C6H7Cl2N (P-1): theory against experiment

Volume: calculated: r2SCAN+rVV10 10.43 Å³/atom | lab: 10.85 Å³/atom (133 K, diffraction)